First-principles data

vdW-DF-cx gives TaVSe4 (P-6m2) ((0001)-layered antiferromagnetic order) a magnetic moment of 0.00 μB per atom.

DFT (PBEsol) predicts that Ag3Cu2NiPb2 (Amm2) has a formation energy of 0.19 eV per atom.

DFT (PBE) predicts that GeZrSi2O8 (I-4m2) has a theoretical smallest direct gap of 1.264 eV.

PET-OMat-S (machine-learned potential) predicts that Hf2WMoN4 (C2/m) (+2.4% uniaxial strain along [010]) has a volume of 11.1 Å³ per atom.

DFT (PBE) predicts that TaCo3Li2O8 (R-3m) (remark: doubtful) has a theoretical band gap of 0.91 eV.

In the lab, InN (P63mc) shows a Vickers hardness of 11.2 GPa and a Debye temperature of 660 K (wurtzite, calorimetric, calorimetry). In the lab, InN (P63mc) shows a C44 of 55 GPa (film, grazing-incidence inelastic x-ray scattering). r2SCAN+rVV10 predicts that wurtzite InN has an elastic constant C44 of 49.79 GPa, a Poisson's ratio (Hill average) of 0.327, a Vickers hardness (empirical estimate) of 8.396 GPa, a longitudinal speed of sound in a polycrystal of 5.605 km/s, a transverse speed of sound in a polycrystal of 2.841 km/s and an elastic Debye temperature of 380.0 K.

DFT (PBE) gives Al3RhCo2 (P4/mmm) a density of 6.804 g/cm³, a mean distance to the nearest neighbour of 2.500 Å, a lattice constant a of 2.914 Å, a lattice constant c of 8.669 Å and a mean distance from the Co site to its 8 nearest neighbours of 2.487 Å.

mBJ gives Ti2ZrPb3O9 (Cmmm) (remark: doubtful) a hole mass (harmonic mean over directions) of 0.610 m_e.

DFT (PBE) predicts that In4SbAlAs5P (Cm) has a mean distance from the Sb site to its 4 nearest neighbours of 2.816 Å.

DFT-LDA predicts that Bi2Te3-type In2Te3 has a density of states within about 0.2 eV of the Fermi level of 0.276 states/eV per atom.

When unstrained CdCl2 (R-3m) is measured, the volume is 24.94 Å³/atom (diffraction). PBE+D4 gives CdCl2 (R-3m) ((0001) biaxial strain, ε = +1.5%) a volume of 25.4 Å³ per atom.

PBE+U gives VLa4LiO8 (Cmmm) a lattice constant a of 5.461 Å, a lattice constant b of 12.69 Å and a lattice constant c of 5.475 Å.

PBE+D3(BJ) gives Sn2NbS3Se3 (P3m1) ((0001) biaxial strain, ε = -4.5%) a density of states at the Fermi level of 0.257 states/eV per atom, an energy relative to the unstrained cell of 48.65 meV/atom and a mean in-plane stress, positive in tension of -8.142 GPa.

DFT (PBE) predicts that B2SbAs (P-4m2) has a hole mass (harmonic mean over directions) of 0.217 m_e.

DFT (PBE) predicts that a two-dimensional (2D) nanosheet of MoHfSe10 (remark: doubtful) has a work function of 4.43 eV.

PBE+U gives ZnCoO2 (P3m1) (non-spin-polarized) a volume of 11.5 Å³ per atom.

HSE06@PBE predicts that In2HgAs2Br2 (C2) (under +3.38% shear between [001] and [010]) has a theoretical band gap of 1.79 eV.

PBE+D3(BJ) gives ReMo2WS8 (Pmm2) (ε_[100] = +1%, uniaxial) a volume of 17.3 Å³ per atom.

DFT (r2SCAN) predicts that Zn2HgMg3O6 (P3m1) has a hole mass (harmonic mean over directions) of 0.839 m_e.

HSE06@PBE predicts that ordered Ge0.5Sn0.5O2 (P21/c) ((001) biaxial strain, ε = +1.6%) has a theoretical band gap of 2.32 eV.

SevenNet-l3i5 (machine-learned potential) gives Ba3Si6N4O9 (P3) ((0001) biaxial strain, ε = -3%) an energy relative to the unstrained cell of 17.72 meV/atom and a mean in-plane stress, positive in tension of -6.469 GPa.

DFT (PBEsol) gives Cu2ZnP2 (I4/mmm) (lattice fixed to that of LiCu2P2) a resistivity times mean free path, ρλ (along c) of 17.17 10⁻¹⁶ Ω m².

DFT (PBEsol) predicts that AlNiY2O6 (R-3) ((0001) biaxial strain, ε = -1%) has a lattice constant a of 5.270 Å, a lattice constant c of 12.56 Å, a density of 5.928 g/cm³, a mean distance to the nearest neighbour of 1.945 Å, a shortest distance from Y to its first shell of neighbours of 2.210 Å and a longest distance from Y to its first shell of neighbours of 2.210 Å.

DFT (PBEsol) predicts that a two-dimensional (2D) nanosheet of Bi2Te3 has a lattice constant a of 4.346 Å, a mean distance to the nearest neighbour of 3.080 Å, a height between the outermost atoms of 7.506 Å, a shortest distance from Te to its first shell of neighbours of 3.043 Å and a longest distance from Te to its first shell of neighbours of 3.229 Å.